Computed values

1. tetragonal copper indium oxide (CuInO$_2$) (I4mm, tetragonal), at 8 GPa: PBE+D3(BJ) V/N 12.5 Å³/atom; vs experimental value: CuInO2 (R-3m) at ambient pressure: volume = 13.60 Å³/atom (diffraction)
2. orthorhombic ordered Ge$_{0.25}$Si$_{0.75}$O$_2$ (Cmmm, orthorhombic), -3% equibiaxial strain in (010): rigid-ion Morse (force field) ΔE vs. the undeformed cell 35.60 meV per atom, ⟨σ$_∥$⟩ (tension positive) -23.27 GPa